Computed values

SnSiO4 (space group Cmmm), +1% biaxial strain in the (001) plane
functional: DFT-PBEsol
cell volume per atom: 10 Å³ per atom

orthorhombic ordered Sn0.5Ge0.5Se (space group Pmc21, no. 26), (001) plane strained biaxially by -1.5%
functional: rev-vdW-DF2
cell volume per atom: 25 Å³ per atom

hexagonal Al9CoMg3Si5 (space group P-62m, no. 189)
functional: DFT-PBE
cell volume per atom: 17 Å³ per atom

trigonal CMoNTi (space group P3m1, no. 156)
functional: CHGNet 0.3.0 (machine-learned potential)
cell volume per atom: 10 Å³ per atom

L12 Pt3Fe (space group Pm-3m)
functional: DFT-r2SCAN
remark: not the ground state
cell volume per atom: 15 Å³ per atom
lab value: volume = 14.42 Å³/atom (diffraction)

hexagonal SiO2 (silicon dioxide) (space group P6322, no. 182), external pressure of 6 GPa
functional: Tersoff (force field)
cell volume per atom: 15 Å³ per atom
lab value: SiO2 (P3221) at ambient pressure: volume = 12.56 Å³/atom (298 K, diffraction)

cubic Li2O (lithia) (space group Pn-3m, no. 224)
functional: DFT-r2SCAN
cell volume per atom: 12 Å³ per atom
lab value: Li2O (Fm-3m): volume = 8.22 Å³/atom (diffraction)

trigonal CdMgSSe (space group P3m1, no. 156), (10-10) plane strained biaxially by -1.6%
functional: DFT-PBE
cell volume per atom: 26 Å³ per atom

cubic HfKLaNbO6 (space group F-43m, no. 216)
functional: PET-OMAD-S (machine-learned potential)
cell volume per atom: 13 Å³ per atom

cubic Mn (manganese metal) (space group Fm-3m, no. 225)
functional: PET-OMat-S (machine-learned potential)
cell volume per atom: 11 Å³ per atom
lab value: Mn (I-43m): volume = 12.20 Å³/atom (diffraction)

rhombohedral BiLi2NbSe6 (space group R-3, no. 148), external pressure of 6 GPa
functional: CHGNet 0.3.0 (machine-learned potential)
cell volume per atom: 21 Å³ per atom

trigonal Al2InP3 (space group P3m1, no. 156)
functional: LAK
cell volume per atom: 23 Å³ per atom